Calculated properties

Formula  Symmetry  System  Theory  Remark  Result  experimental value
Mo2N  P-31m  -  r²SCAN  -  phonon-limited resistivity at 300 K 56 μΩ cm  -
La2RhAu  Amm2  -  PET-MAD-S 1.6 (machine-learned potential)  -  lowest optical phonon at the zone centre (negative if imaginary) 47.91 cm⁻¹  -
Sr2CaMgZn2N4  Amm2  -  GLLB-SC  -  hole mass (harmonic mean over directions) 0.850 m_e  -
BiAlCdS  R3m  -  r²SCAN  -  elastic constant C44 17.89 GPa; Poisson's ratio (Hill average) 0.309; longitudinal speed of sound in a polycrystal 3.751 km/s; transverse speed of sound in a polycrystal 1.972 km/s; elastic Debye temperature 214.5 K  -
ZrSc<sub>2</sub>Zn  P4/mmm  -  WC  -  density of states within about 0.2 eV of the Fermi level 1.059 states/eV per atom; mean Fermi velocity 2.254 10⁵ m/s  -
Zn<sub>3</sub>Mg<sub>2</sub>SSe<sub>4</sub>  R3m  -0.8% biaxial strain parallel to (10-10)  HSE06  -  computed band gap 2.6 eV  -
HfSSe  P3m1  -1.6% biaxial strain parallel to (0001)  r2SCAN+D3(BJ)  without LO-TO splitting  top optical phonon 333 cm-1  -
InB<sub>4</sub>PAs<sub>4</sub>  I-4  -  EV93  -  mean electronic relative permittivity 11.45; long-wavelength refractive index (mean over directions) 3.383  -
AgCuHf<sub>2</sub>  Cmm2  -  r2SCAN+rVV10+SOC  doubtful: it includes the strain energy of another functional's geometry  energy of mixing from HfCu and HfAg in the P4/nmm structure 17.78 meV/atom  -
GaCu<sub>2</sub>Ag  P4/mmm  -  r2SCAN-L  -  density of states within about 0.2 eV of the Fermi level 0.296 states/eV per atom; mean Fermi velocity 10.60 10⁵ m/s  -
Ca2AgAs  Fm-3m  -  PBEsol  -  lowest optical phonon at the zone centre (negative if imaginary) 74.04 cm⁻¹  -
GeS<sub>2</sub>  P4<sub>2</sub>/mnm  -  r²SCAN  -  highest zone-centre vibration of the computed cell 397.1 cm⁻¹  -
Ga<sub>2</sub>ZnGeN<sub>4</sub>  I-42m  +4.5% biaxial strain parallel to (001)  HSE06  -  computed band gap 2.5 eV  unstrained Ga2ZnGeN4 (alloy, P63mc): band gap = 3.02 eV
BiVZr  I4/mmm  using the ZrVSb cell parameters  r²SCAN  -  mean distance to the nearest neighbour 2.816 Å; mean distance from the Bi site to its 9 nearest neighbours 2.846 Å  -
Ir<sub>7</sub>V  Fm-3m  -  GFN1-xTB (tight binding)  -  lowest optical phonon at the zone centre (negative if imaginary) 84.88 cm⁻¹  -
AlGaNi<sub>2</sub>  Fm-3m  -  LDA  -  lowest optical phonon at the zone centre (negative if imaginary) 162.1 cm⁻¹  -
Sb2SnSe5  P1  -0.8% biaxial strain in the (001) plane  SCAN+rVV10  -  volume 33 Å³/atom  -
AlGa<sub>2</sub>PAs<sub>2</sub>  P3m1  -  GW (G0W0 from r2SCAN)  -  computed band gap 1.9 eV  -
Zn<sub>4</sub>Se<sub>3</sub>Te  Cm  -  r²SCAN  -  hole mass (harmonic mean over directions) 0.316 m_e  -
BiHBr<sub>2</sub>  P6<sub>3</sub>/mmc  -  r2SCAN+D3(BJ)  -  lowest optical phonon at the zone centre (negative if imaginary) -94.39 cm⁻¹  -
Al<sub>4</sub>Ni<sub>3</sub>Ru  P4/mmm  -  r²SCAN  -  density 6.559 g/cm³; mean distance to the nearest neighbour 2.502 Å; lattice constant a 2.956 Å; lattice constant c 11.16 Å; mean distance from the Ni site to its 14 nearest neighbours 2.672 Å  -
SrNiP  P-6m2  on the lattice of SrPtP  PBEsol+DMFT  -  largest lasting moment of a d shell in the paramagnet 0.242 μB; largest instantaneous moment of a d shell 0.984 μB; mass enhancement of the quasiparticles 1.782  -
CuFr<sub>5</sub>O<sub>2</sub>S  P4/mmm  -  r²SCAN  doubtful  hole mass (harmonic mean over directions) 2.341 m_e  -
Mn<sub>3</sub>WMo<sub>2</sub>Nb<sub>3</sub>Ta<sub>3</sub>  Imm2  -  r2SCAN+rVV10  -  energy of formation 0.0 eV/atom  -